First-principles data

According to PBE, YCrO₄ in #88 has a net spin moment of 0.17 μB/atom. According to HSE06, CrBr₂ in #164 (3 GPa) has a net spin moment of 1.33 μB/atom. According to PBE+U, LiBiCrO4 in P4322 has a net spin moment of 0.29 μB/atom. At the PBEsol level, rokühnite (H₄FeO₂Cl₂) (+1.5% biaxial strain parallel to (010), zero out-of-plane strain) shows a net spin moment of 0.44 μB/atom. In experiments on unstrained H4FeO2Cl2 (C2/m), the saturation moment per atom is 0.4722 μB (in a saturating field, 4 K, static-field magnetization). According to WC, MnFe₃Ni₃Co in #25 (6 GPa) has a net spin moment of 1.70 μB/atom. According to PBE, La2CoNiBi in Pbam has a net spin moment of 0.17 μB/atom. According to revPBE, L10 NiFe in P4/mmm has a net spin moment of 1.65 μB/atom. In the lab, Fe0.5Ni0.5 (alloy, Fm-3m) shows a saturation moment per atom of 1.69 μB (experimental value quoted from Swartzendruber et al.). At the PBEsol level, FeCoPdNi in #47 shows a net spin moment of 1.40 μB/atom. As measured, Fe0.25Co0.25Ni0.25Pd0.25 (alloy, Fm-3m) has a saturation moment per atom of 1.458 μB (50 K, isothermal magnetization curve). At the LAK level, FeCo₂Ni in #123 shows a net spin moment of 1.79 μB/atom. According to PBEsol, CoAg2Al in P3m1 (+1.5% uniaxial strain along [11-20], other dimensions held) (remark: doubtful) has a net spin moment of 0.27 μB/atom. According to PBEsol, Gd2YO2 in I4/mmm has a net spin moment of 2.89 μB/atom. According to PBE, ScMnNi₄In₂ in #166 (+0.75% biaxial strain parallel to (0001)) has a net spin moment of 0.53 μB/atom.